Calculated properties

Compound; Symmetry; System; Method; Volume [Å³/atom]; expt.
cubic Al4Sb3As; Pm-3m; -; PET-OMat-S (machine-learned potential); 22.6; -
diyttrium carbide electride; -; +0.8% biaxial strain in the (0001) plane; GGA-PBEsol; 22.6; unstrained Y2C (R-3m): volume = 22.71 Å³/atom (diffraction)